DFT results

When indium carbide (InC) (space group P6_3mc) is calculated with PBEsol, the electronic density of states near the Fermi level (within about 0.2 eV) is 0.649 states/eV per atom and the average band velocity magnitude at E_F is 4.987 10⁵ m/s. We ran LDA on BeGeBi2 (space group R3m) and found that its electronic density of states near the Fermi level (within about 0.2 eV) is 0.161 states/eV per atom and its average band velocity magnitude at E_F is 6.665 10⁵ m/s. We ran optB88-vdW on PtSTe (space group P-6m2) (lattice parameters set to WSTe values) and found that its electronic density of states near the Fermi level (within about 0.2 eV) is 0.682 states/eV per atom. When calcium gallium carbide (CaGa2C2) (space group P2/m) is calculated with WC, the electronic density of states near the Fermi level (within about 0.2 eV) is 0.321 states/eV per atom. When Ti2NbVN4 (space group R3m) (+3% biaxial strain in the (10-10) plane, other dimensions held) is calculated with PBEsol, the electronic density of states near the Fermi level (within about 0.2 eV) is 0.544 states/eV per atom, the strain energy E_s is 36.25 meV per atom and the mean biaxial stress (tension positive) is 19.38 GPa. When AuCu3Sn4 intermetallic (space group P2/m) (under biaxial strain of -0.8% in the (001) plane) is calculated with PBE, the electronic density of states near the Fermi level (within about 0.2 eV) is 0.346 states/eV per atom and the mean biaxial stress (tension positive) is -0.452 GPa. When CaSbO3 (space group Pm-3m) is calculated with PBEsol, the electronic density of states near the Fermi level (within about 0.2 eV) is 0.139 states/eV per atom. We ran r2SCAN+rVV10 on rocksalt LaBi and found that its electronic density of states near the Fermi level (within about 0.2 eV) is 0.093 states/eV per atom. We ran PBE on Ta (space group Im-3m) and found that its electronic density of states near the Fermi level (within about 0.2 eV) is 1.341 states/eV per atom and its average band velocity magnitude at E_F is 5.911 10⁵ m/s. When hafnium zirconium titanium nitride (HfZrTiN3) (space group P3m1) (under biaxial strain of +0.75% in the (0001) plane) is calculated with PBE, the electronic density of states near the Fermi level (within about 0.2 eV) is 0.362 states/eV per atom, the strain energy E_s is 1.645 meV per atom and the mean biaxial stress (tension positive) is 3.293 GPa. When Co (space group Im-3m) is calculated with PBE, the electronic density of states near the Fermi level (within about 0.2 eV) is 1.465 states/eV per atom, the average band velocity magnitude at E_F is 3.286 10⁵ m/s, the electron spin polarization in an energy window around E_F is -79.66 % and the maximum local spin moment is 1.800 μ_B. Experiment gives Co (Im-3m) an ordered moment of 1.7 μB (film, for Co). When zirconium niobium nitride (ZrNbN2) (space group P-6m2) (under uniaxial strain of +1.2% in the [11-20] direction) is calculated with SCAN, the electronic density of states near the Fermi level (within about 0.2 eV) is 0.398 states/eV per atom and the average band velocity magnitude at E_F is 4.182 10⁵ m/s. When chromium silicide (CrSi) (space group Pm-3m) is calculated with SCAN, the electronic density of states near the Fermi level (within about 0.2 eV) is 0.632 states/eV per atom, the average band velocity magnitude at E_F is 3.584 10⁵ m/s, the electron spin polarization in an energy window around E_F is -76.19 % and the maximum local spin moment is 1.919 μ_B. When a 2D sheet of titanium selenide (TiSe2) (both in-plane lattice constants changed by +2%) is calculated with LDA (VWN)+SOC (remark: doubtful), the electronic density of states near the Fermi level (within about 0.2 eV) is 0.243 states/eV per atom. When gold aluminum selenide (AuAlSe2) (space group R3m) is calculated with PBE, the electronic density of states near the Fermi level (within about 0.2 eV) is 0.158 states/eV per atom and the average band velocity magnitude at E_F is 3.188 10⁵ m/s. We ran LDA on Mg2ScTa (space group Pmm2) (+2.4% biaxial strain in the (001) plane) and found that its electronic density of states near the Fermi level (within about 0.2 eV) is 0.848 states/eV per atom, its strain energy E_s is 7.756 meV per atom and its mean biaxial stress (tension positive) is 2.938 GPa. We ran LDA on tistarite (Ti2O3) (remark: doubtful) and found that its electronic density of states near the Fermi level (within about 0.2 eV) is 0.407 states/eV per atom. We ran r²SCAN on strontium niobium tin oxide (Sr2NbSnO6) (space group I4/m) and found that its electronic density of states near the Fermi level (within about 0.2 eV) is 0.171 states/eV per atom. When hafnium tantalum silicide (HfTaSi2) (space group Immm) is calculated with r²SCAN, the electronic density of states near the Fermi level (within about 0.2 eV) is 0.373 states/eV per atom and the average band velocity magnitude at E_F is 6.862 10⁵ m/s. When PbCaFeTaO6 (space group F-43m) is calculated with PBE, the electronic density of states near the Fermi level (within about 0.2 eV) is 0.418 states/eV per atom, the electron spin polarization in an energy window around E_F is -99.99 % and the maximum local spin moment is 0.845 μ_B. When SnSi3Ge4 (space group P3m1) (under biaxial strain of +1% in the (11-20) plane) is calculated with PBEsol, the electronic density of states near the Fermi level (within about 0.2 eV) is 0.049 states/eV per atom, the strain energy E_s is 2.098 meV per atom and the mean biaxial stress (tension positive) is 1.524 GPa. We ran PBE on MnP-type PdSi (space group Pnma) and found that its electronic density of states near the Fermi level (within about 0.2 eV) is 0.277 states/eV per atom. We ran rVV10 on TaWCN (space group R3m) and found that its electronic density of states near the Fermi level (within about 0.2 eV) is 0.313 states/eV per atom and its average band velocity magnitude at E_F is 6.777 10⁵ m/s. We ran PBE on CsCl-type MgSc and found that its electronic density of states near the Fermi level (within about 0.2 eV) is 1.230 states/eV per atom, its average band velocity magnitude at E_F is 3.077 10⁵ m/s, its shear modulus (VRH average) is 29.54 GPa, its Hill-averaged Young's modulus is 74.06 GPa, its elastic tensor component C11 is 65.51 GPa and its elastic tensor component C12 is 42.32 GPa.